{"compound": "Cs₃CuSnTe₄", "space_group": "P2₁2₁2₁", "method": "HSE06", "calculated least direct gap [eV]": 1.84, "calculated band gap with spin-orbit coupling [eV]": 1.63}
{"compound": "Dy₃Cu₃Sb₄", "space_group": "I4̄3d", "method": "r2SCAN", "shear modulus [GPa]": 56, "Young's modulus [GPa]": 138}
{"compound": "MgAl₂Te₄", "space_group": "P4̄2m", "method": "r2SCAN+rVV10", "volume [Å³/atom]": 32.0}
{"compound": "Pb3CdO4", "space_group": "P-43n", "method": "r2SCAN", "volume [Å³/atom]": 17.8}
{"compound": "tungsten silicide", "space_group": "P6₃/mmc", "method": "r2SCAN+D4", "density [g/cm³]": 8.60, "energy above competing phases [meV/atom]": 383, "states at Fermi level [per eV per atom]": 0.13, "observed": "WSi2 (tetragonal MoSi2 type, I4/mmm): density = 9.88 g/cm³"}
{"compound": "Cu₂GaO₄", "space_group": "R3̄m", "method": "r2SCAN", "magnetic moment [μB/atom]": 0.00}
{"compound": "titanium digermanide", "space_group": "P6₂22", "system": "spin-orbit: if heavy", "method": "r2SCAN", "logarithmic mean energy of the phonons that couple in r2SCAN, with any correction for spin-orbit coupling [meV]": 20.6, "London penetration depth without defects in r2SCAN, with any correction for spin-orbit coupling [nm]": 49, "coherence length without defects in r2SCAN, with any correction for spin-orbit coupling [nm]": 2048, "product of λ and the phonons' mean square energy in r2SCAN, with any correction for spin-orbit coupling [meV²]": 206}
{"compound": "Pb3W2O9", "space_group": "C2", "method": "r2SCANh", "calculated band gap [eV]": 3.97}
{"compound": "Pb₃Bi₂Te₆", "space_group": "C2/m", "method": "r2SCAN+rVV10", "shear modulus [GPa]": 21, "Young's modulus [GPa]": 53}
{"compound": "AgAl₃Sb₂Te₂", "space_group": "P4̄m2", "system": "temperature: 300", "method": "Boltzmann equation in PET-MAD, on a structure that the potential relaxed and DFT didn't", "mean lattice thermal conductivity at 300 K by the Boltzmann equation in a learned potential [W/(m K)]": 4.70, "lattice thermal conductivity in its best direction at 300 K by the Boltzmann equation in a learned potential [W/(m K)]": 5.68, "lattice thermal conductivity in its worst direction at 300 K by the Boltzmann equation in a learned potential [W/(m K)]": 2.74, "ratio of the best direction's lattice thermal conductivity to the worst's at 300 K by the Boltzmann equation in a learned potential": 2.07, "mean lattice thermal conductivity with one isotope of each element at 300 K by the Boltzmann equation in a learned potential [W/(m K)]": 4.76, "mean width of the phonons, as a share of their frequency, at 300 K by the Boltzmann equation in a learned potential [%]": 1.07}
{"compound": "ω-zirconium", "space_group": "P6/mmm", "method": "r2SCAN+D4", "bulk modulus [GPa]": 98, "observed": "bulk modulus = 90 GPa (synchrotron X-ray diffraction)"}
{"compound": "BeGa2GeN4", "space_group": "P-42m", "system": "compare: mixture", "method": "PBEsol", "volume in PBEsol [Å³ per atom]": 10.28, "formation energy in PBEsol [eV per atom]": -0.632}